Simulation summary

compound & space group & system & functional & remark & result & measured \\
\hline
K2TiF6 & P-3m1 & (10-10) surface, ending in K over F & r2SCAN & - & outward relaxation of surface K atoms relative to the slab center -0.24 Å & - \\
FeGaO3 & No. 167 & random-alloy phase & HSE06 & - & theoretical band gap 3.56 eV & undoped FeGaO3 (orthorhombic Pna21): band gap = 2.2 eV (powder, 300 K, UV-vis diffuse reflectance) \\
FeSi1−xTix (x = 0.5) & No. 221 & random-alloy phase & r2SCAN & - & V/N 11.3 Å³ per atom & - \\
CuS7SnTb3 & No. 173 & tin-on-terbium antisite, in the growth limit that most favours this defect & r2SCAN with HSE06 band edges & - & formation energy (EF = Eg/2) 0.57 eV & - \\
diamond cubic Si & No. 227 & tin on a lattice site paired with interstitial fluorine & HSE06 & - & metastable (+1/0) defect level above the top of the valence band 1.03 eV; metastable (+1/0) defect level below the bottom of the conduction band 0.11 eV; metastable (0/-1) defect level above the top of the valence band 0.38 eV; metastable (0/-1) defect level below the bottom of the conduction band 0.76 eV & - \\
HfS4Sr2 & No. 55 & (111) surface plane, top layer 2 S, then Sr & r2SCAN+rVV10 & - & γ_surf 0.63 J m⁻² & - \\
BeCd3Te4 & No. 121 & interstitial hydrogen, in the growth limit that most favours this defect & r2SCAN+rVV10 with HSE06 band edges & - & formation energy at the VBM for charge state +1 1.20 eV; formation energy at the VBM for charge state 0 2.48 eV; formation energy at the VBM for charge state -1 2.87 eV & - \\
Ba4S3Se & No. 65 & selenium vacancy defect & DD-RSH-CAM & further charges may be stable & (+2/+1) defect level above the top of the valence band 2.26 eV; (+2/+1) defect level below the bottom of the conduction band 1.46 eV; (+1/0) defect level above the top of the valence band 3.41 eV; (+1/0) defect level below the bottom of the conduction band 0.31 eV & - \\
γ-Ni & - & neutral vacancy, nickel-rich environment & r2SCAN & - & formation energy E_f 1.54 eV & Ni (Fm-3m): vacancy formation energy = 1.65 eV (monovacancy, trapping model analysis, positron annihilation) \\
CaxSc1−xCu2Si2 (x = 0.75) & No. 139 & random-alloy phase & r2SCAN & - & mixing energy 5.4 meV/atom; Ω (regular solution model) 0.143 eV per shared site; D_calc 4.77 g cm⁻³; volume expansion relative to Vegard's rule -0.1 % & - \\
CdMoO6Te & No. 113 & interstitial oxygen, in the growth limit that most favours this defect & r2SCAN+rVV10 with HSE06 band edges & - & formation energy (EF = Eg/2) 2.31 eV & - \\
Ag2Pd(SO4)2 & P-1 & (011) surface, ending in Ag over O & r2SCAN & - & theoretical band gap at the surface 1.73 eV & - \\